Crystal  Symmetry  Case  Functional  Remark  Result  measured
BaZnSb2  P4/nmm, no. 129  biaxially strained by +0.8% in the (001) plane  r2SCAN  -  lattice parameter a 4.506 angstrom; c 12.10 angstrom; D_calc 6.035 g/cc; avg. NN distance rNN 3.070 angstrom; shortest bond length from Ba to its first coordination sphere 3.574 angstrom; distance from Ba to its farthest first-shell neighbor 3.924 angstrom  unstrained BaZnSb2 (SrZnBi2 type, I4/mmm): density 6.12 g/cm³ (single crystal, X-ray density, X-ray diffraction)
ScIn2Al2N5  R3m, no. 160  in the ScIn2Ga2N5 lattice  HSE06  -  avg. NN distance rNN 2.015 angstrom; mean Al-site bond distance (CN = 4) 1.996 angstrom  -
TiMoReS6  P3m1, no. 156  -  rVV10  -  total magnetic moment per atom 0.1 μ_B/atom  -
wolframite-type MnMoO4  P2/c, no. 13  -  AM05  not the ground state  highest spin magnetic moment among all atomic sites 4.281 μB  -
Mg2BeCd3Te6  P3m1, no. 156  -  r2SCAN  -  electron band mass 0.15 m_e  -
Ti2Cu3  P4/nmm, no. 129  -  PBEsol  -  E_form -0.1 eV/atom  formation enthalpy -46.8 kJ/mol (calorimetry)
SbOBr  P4/nmm, no. 129  biaxially strained by +4.5% in the (001) plane  r2SCAN+rVV10  -  mean atomic volume 20 Å^3/atom  -
VMo2  I4/mmm  -  PET-OMat-S (machine-learned potential)  -  E_form -0.1 eV/atom  -